With MACE-MPA-0 (machine-learned potential), we obtain for ordered Ta₀.₂₅Nb₀.₇₅Sb [C2] (remark: without LO-TO splitting) a highest-frequency Γ mode without LO–TO splitting of 223 cm^-1.

With DFT (PBE), we obtain for V3Ni5C2 [P4/mbm] a net spin moment of 0.3 μ_B/atom.

With DFT (PBEsol), we obtain for Mg₄GeSiO₈ [P3m1] a C13 of 64.17 GPa, a C33 of 333.0 GPa and a C44 of 70.69 GPa.

With DFT (PBEsol), we obtain for Cu₂ZnSnS₄ [I4̄2m] a G_Hill of 30.81 GPa, a Young's modulus (Voigt–Reuss–Hill average) of 81.89 GPa, a C11 of 104.0 GPa, a C12 of 68.75 GPa, a C13 of 66.81 GPa and a C33 of 105.6 GPa.

With DFT (PBEsol), we obtain for Ba₄CdO₅ [I4/mmm] a V/N of 20 Å³/atom.

With DFT (PBE), we obtain for Pb₂Si₄C₃Ge₃ [P3m1] an electronic DOS in a window of about ±0.4 eV centered on the Fermi energy of 0.129 states/eV per atom.

Calculations on Nb₂O₅ [Pbam] (+0.5% uniaxial strain along [010]) with DFT (r2SCAN) (remark: without LO-TO splitting) yield a highest-frequency Γ mode without LO–TO splitting of 988 cm^-1. As measured, unstrained Nb2O5 (H, P2/m) has a highest zone-centre phonon of 995 cm⁻¹ (298 K).

Calculations on ScAlO₃ [C2/m] with SevenNet-0+D3(BJ) (machine-learned potential) (remark: without LO-TO splitting) yield a highest-frequency Γ mode without LO–TO splitting of 758 cm^-1.

Calculations on SnGeSi₂O₈ [P2/m] with DFT (PBEsol) yield a V/N of 9 Å³/atom.

Calculations on CrPC [R3̄m] (at 3 GPa) with rev-vdW-DF2 yield a V/N of 11 Å³/atom.

Calculations on ZrSi₂O₆ [C222] (+3% biaxial strain in the (010) plane) with PET-MAD-S 1.6 (machine-learned potential) yield a strain energy per atom of 12.61 meV per atom and a ⟨σ∥⟩ (tension positive) of 4.043 GPa.

Calculations on Mo [Im-3m] (started as Fmmm) with DFT (PBE) yield a V/N of 16 Å³/atom. As measured, it has a volume of 15.58 Å³/atom (diffraction).

With SevenNet-l3i5 (machine-learned potential), we obtain for La₂GeSiO₇ [Cm] an incompressibility of 107 GPa.

Calculations on half-Heusler YPdBi with DFT (PBE) yield a minimum optical phonon frequency ω_min at the Γ point (imaginary modes negative) of 123.2 cm^-1.

With HSE06@PBE, we obtain for a sheet of MgI2 an IP of 6.9 eV.

With DFT (r2SCAN), we obtain for a freestanding sheet of Bi₂Te₂Se (-0.75% biaxial strain in its plane) an IP of 5.6 eV.

Calculations on Zn₃S₂Se [P3m1] (-4.5% biaxial strain in the (0001) plane) with DFT (PBEsol) yield a strain energy per atom of 42.23 meV per atom and a ⟨σ∥⟩ (tension positive) of -7.509 GPa.

Calculations on MgO [Fm-3m] (-3% uniaxial strain along [111]) with PBEsol+D3(BJ) yield a V/N of 9 Å³/atom. Experiment gives unstrained MgO (Fm-3m) a volume of 9.35 Å³/atom (300 K, diffraction).

With SCAN, we obtain for MnAu₄ [I4/m] an electronic DOS in a window of about ±0.2 eV centered on the Fermi energy of 0.283 states/eV per atom, a spin polarization P close to the Fermi level of -3.69 % and a largest atomic spin magnetic moment of 4.185 μB. As measured, it has an ordered moment of 4.15 μB (for Mn, ordered alloy).

With DFT (PBE), we obtain for Tb₃CoGaS₇ [P6₃] a V/N of 20 Å³/atom. Experiment gives it a volume of 20.37 Å³/atom (173 K, diffraction).

Calculations on ordered Mg₀.₅Hg₀.₅Se [R3m] (on the lattice of MgHgS2) with DFT (PBEsol) (remark: without LO-TO splitting) yield a highest-frequency Γ mode without LO–TO splitting of 347 cm^-1.

With DFT (PBEsol), we obtain for CeO₂ [P4₂/mnm] a ΔE vs. fluorite phase of 177.1 meV per atom.

With MACE-MPA-0 (machine-learned potential), we obtain for T′-Nd₂CuO₄ (-3% biaxial strain in the (001) plane) a V/N of 13 Å³/atom. In experiments on unstrained Nd2CuO4 (I4/mmm), the volume is 13.57 Å³/atom (293 K, diffraction).

With hybrid DFT (HSE06), we obtain for Sc₂InAlGaN₅ [Cm] a calculated Eg^dir of 3.184 eV.